First-principles data

Task: estimate the rVV10 result for AlB2N3 (R32, no. 155) (at 1 GPa).
Answer: average volume per atom 10.2 Å^3/atom

In experiments on unstrained GaAs (F-43m), the volume is 22.59 Å³/atom (diffraction).
Task: estimate the RPBE result for gallium arsenide (+1.5% biaxial strain in the (001) plane).
Answer: average volume per atom 25.1 Å^3/atom

Task: estimate the PBE+U result for YMnF6 (P4_2/mcm, no. 132).
Answer: average volume per atom 12.4 Å^3/atom

Task: estimate the PBE+D3(BJ) result for Hg2PBr (R3m) (+3% biaxial strain in the (0001) plane).
Answer: average volume per atom 31.0 Å^3/atom

Q: What does PBEsol give for TaMoO4 (P-42_1m, no. 113)?
A: The average volume per atom is 11.3 Å^3/atom.

Q: What does PET-MAD-S 1.6 (machine-learned potential) give for Zr2Nb3C2N3 (I4mm) (+3% biaxial strain in the (100) plane)?
A: The average volume per atom is 12.1 Å^3/atom.

Q: What does PBE give for WCrGe2Si2 (Amm2, no. 38) (+2% biaxial strain in the (001) plane)?
A: The average volume per atom is 14.3 Å^3/atom.

Task: estimate the r²SCAN result for Si4GeCSn2 (Cm).
Answer: average volume per atom 20.8 Å^3/atom

Experimentally, PbSnO3 (Fd-3m) has a volume of 15.39 Å³/atom (diffraction).
Task: estimate the CHGNet 0.3.0 (machine-learned potential) result for cubic perovskite lead metastannate.
Answer: average volume per atom 14.1 Å^3/atom

Q: What does MACE-MPA-0 (machine-learned potential) give for ordered LiCl0.75Br0.25 (C2/m, no. 12) (+1.5% biaxial strain in the (001) plane)?
A: The average volume per atom is 18.6 Å^3/atom.

Task: estimate the GFN1-xTB (tight binding) result for WMo3S6Se2 (Pm) (remark: doubtful: it relaxed to a cell whose proportions differ from the given one's by over 8%).
Answer: average volume per atom 18.0 Å^3/atom

When NaI (Fm-3m) is measured, the volume is 33.90 Å³/atom (diffraction).
Q: What does PBE+D3 give for B1 sodium iodide?
A: The average volume per atom is 32.9 Å^3/atom.

Task: estimate the PET-OMat-S+D3(BJ) (machine-learned potential) result for Sc3Ga2N5 (I4/mmm) (+1.2% biaxial strain in the (001) plane).
Answer: average volume per atom 10.9 Å^3/atom

Task: estimate the PET-OMat-S (machine-learned potential) result for NbVN2 (Pmm2) (+0.75% biaxial strain in the (001) plane).
Answer: average volume per atom 10.0 Å^3/atom

Task: estimate the PBE result for Ga4Al2P3As3 (Cm, no. 8) (+2% uniaxial strain along [010]).
Answer: average volume per atom 22.5 Å^3/atom

Q: What does PBEsol give for Nb4C3Si MAX phase (-1% uniaxial strain along [0001])?
A: The average volume per atom is 12.2 Å^3/atom.